With r2SCAN+rVV10, we obtain for hexagonal molybdenum(IV) sulfide (MoS₂) (space group P6̄m2) (remark: without LO-TO splitting) an ω_max(Γ) of 471 cm⁻¹. When MoS2 (P63/mmc) is measured, the highest zone-centre phonon is 470 cm⁻¹ (300 K, infrared reflectivity).
With r2SCAN meta-GGA, we obtain for cubic GeHfIrLi (space group F4̄3m) (strained +4.5% in shear between [001] and [110]) (remark: without LO-TO splitting) an ω_max(Γ) of 423 cm⁻¹.
With PET-MAD-S 1.6 (machine-learned potential), we obtain for orthorhombic Pt₂ScY (space group Amm2) (remark: without LO-TO splitting) an ω_max(Γ) of 201 cm⁻¹.
Calculations on YScIn2N4 (space group R-3m) with PET-OMat-S+D3(BJ) (machine-learned potential) (remark: without LO-TO splitting) yield an ω_max(Γ) of 580 cm⁻¹.
Calculations on trigonal LiScTe₂ (space group P3̄m1) with DFT (PBEsol) (remark: without LO-TO splitting) yield an ω_max(Γ) of 314 cm⁻¹.
Calculations on tetragonal AlIn₃Sb₄ (space group P4̄m2) with DFT (PBEsol) (remark: without LO-TO splitting) yield an ω_max(Γ) of 301 cm⁻¹.
Calculations on tetragonal CuMnP₂Sr (space group I4̄m2) with PET-OMat-S (machine-learned potential) (remark: not the ground state; without LO-TO splitting) yield an ω_max(Γ) of 291 cm⁻¹.
Calculations on hexagonal AgKTe (space group P6̄m2) with DFT-LDA (remark: without LO-TO splitting) yield an ω_max(Γ) of 159 cm⁻¹.